When β-pyrochlore RbOs₂O₆ is calculated with optB86b-vdW, the enthalpy of formation is -1.35 eV atom⁻¹.
We ran revPBE+D3 on ferroelectric lithium metatantalate (R3c, No. 161) and found that its enthalpy of formation is -2.67 eV atom⁻¹. As measured, LiTaO3 (R3c) has a formation enthalpy of -1416 kJ/mol (rhombohedral, powder, 298 K, oxide melt solution calorimetry with thermochemical cycle).
We ran DFT-LDA on AgSbO3 (Fd-3m) and found that its enthalpy of formation is -1.18 eV atom⁻¹.
We ran AM05 on pentavanadium trisilicide (I4/mcm, No. 140) and found that its enthalpy of formation is -0.68 eV atom⁻¹. Measurements on V5Si3 (I4/mcm) find a formation enthalpy of -400 kJ/mol (298 K).
We ran r²SCAN+D3 on sodium trihydrogen selenite (P2₁/c, No. 14) and found that its enthalpy of formation is -1.10 eV atom⁻¹. In the lab, it shows a formation enthalpy of -1.1372 eV/atom (single crystal, 298.15 K, solution/reaction calorimetry).
We ran r²SCAN+D3 on rocksalt yttrium mononitride (Fm3̄m, No. 225) and found that its enthalpy of formation is -2.04 eV atom⁻¹. In the lab, it shows a formation enthalpy of -71.5 kcal/mol (fcc, 298 K).
We ran HSE06 hybrid DFT on CaSi₂B₂O₈ (Pnma, No. 62) and found that its enthalpy of formation is -2.88 eV atom⁻¹.
When post-perovskite calcium iridate is calculated with BLYP, the enthalpy of formation is -1.81 eV atom⁻¹.
When CeTe3 (Cmcm) is calculated with rev-vdW-DF2, the enthalpy of formation is -0.99 eV atom⁻¹.
We ran LAK on otavite (cadmium(II) carbonate) (R3̄c, No. 167) and found that its enthalpy of formation is -1.60 eV atom⁻¹. When it is measured, the formation enthalpy is -1.556 eV/atom (otavite, 298 K).
We ran optB86b-vdW on MnP-type nickel monosilicide and found that its enthalpy of formation is -0.50 eV atom⁻¹. Experimentally, NiSi (Pnma) has a formation enthalpy of -86.3 kJ/mol.
We ran PBE+D3 on full-Heusler Ni₂ZrSn and found that its enthalpy of formation is -0.56 eV atom⁻¹.
When rocksalt rubidium chloride is calculated with RPBE, the enthalpy of formation is -1.94 eV atom⁻¹. In the lab, RbCl (Fm-3m) shows a formation enthalpy of -435.4 kJ/mol (B1, 298.15 K).
We ran r2SCAN meta-GGA on Ba₅In₄Te₄S₇ (Imm2, No. 44) and found that its enthalpy of formation is -1.55 eV atom⁻¹.
When wurtzite gallium(III) nitride (P6₃mc, No. 186) is calculated with PBE+D3, the enthalpy of formation is -0.54 eV atom⁻¹. In the lab, it shows a formation enthalpy of -160 kJ/mol.
When L21 Ni₂TaAl is calculated with r²SCAN, corrected for spin-orbit coupling, the enthalpy of formation is -0.47 eV atom⁻¹.
We ran revPBE on SbF3 (Ama2) and found that its enthalpy of formation is -2.25 eV atom⁻¹. Experiment gives SbF3 (Ama2) a formation enthalpy of -915.5 kJ/mol (orthorhombic, 298 K).
We ran r²SCAN+D4 on K₃CdB₅O₁₀ (P2₁/c, No. 14) and found that its enthalpy of formation is -2.42 eV atom⁻¹.
We ran r²SCAN0 on tetragonal CsPb₂Br₅ and found that its enthalpy of formation is -1.40 eV atom⁻¹.
When lithium iodide (Fm3̄m, No. 225) is calculated with B3LYP, the enthalpy of formation is -1.38 eV atom⁻¹. Measurements on LiI (Fm-3m) find a formation enthalpy of -271 kJ/mol (cubic).
We ran r²SCAN+D4 on cubic cesium lead trichloride and found that its enthalpy of formation is -1.80 eV atom⁻¹.
When sodium metaborate (R3̄c, No. 167) is calculated with r²SCAN+D4, the enthalpy of formation is -2.45 eV atom⁻¹. In the lab, NaBO2 (R-3c) shows a formation enthalpy of -977 kJ/mol (298 K).
We ran rev-vdW-DF2 on YBCO (Ba2YCu3O7) and found that its enthalpy of formation is -2.01 eV atom⁻¹. As measured, it has a formation enthalpy of -2660 kJ/mol (solution calorimetry).
We ran r²SCAN0 on CsCuS6 (P-1) and found that its enthalpy of formation is -0.44 eV atom⁻¹.
We ran PBE+U on CrF2 (P21/c) and found that its enthalpy of formation is -2.85 eV atom⁻¹. In the lab, it shows a formation enthalpy of -186.3 kcal/mol (298 K).
We ran vdW-DF-cx on Ca₁₀Ge₁₆B₆O₅₁ (Pba2, No. 32) and found that its enthalpy of formation is -2.35 eV atom⁻¹.
When Rh₂TiSn (I4/mmm, No. 139) is calculated with HSEsol, the enthalpy of formation is -1.00 eV atom⁻¹.
When trigonal caesium antimony chloride (P321, No. 150) is calculated with r²SCAN0, the enthalpy of formation is -1.63 eV atom⁻¹.
We ran vdW-DF2 on iron(II) aluminate spinel and found that its enthalpy of formation is -2.75 eV atom⁻¹. As measured, it has a formation enthalpy of -470 kcal/mol (298 K).
We ran B3LYP on zincblende zinc telluride and found that its enthalpy of formation is -0.67 eV atom⁻¹. In experiments on ZnTe (F-43m), the formation enthalpy is -28.1 kcal/mol (298 K).
When rocksalt sodium bromide is calculated with r2SCAN meta-GGA, the enthalpy of formation is -1.81 eV atom⁻¹. In experiments on NaBr (Fm-3m), the formation enthalpy is -86 kcal/mol (298 K).
When hexagonal P4O10 (R3c) is calculated with PET-MAD (a learned potential that was trained on r²SCAN), at its own relaxed structure and not DFT's, the enthalpy of formation is -2.07 eV atom⁻¹. Experimentally, it has a formation enthalpy of -2984 kJ/mol, or -2.2091 eV/atom (hexagonal, single crystal, 298.15 K, relative to white phosphorus).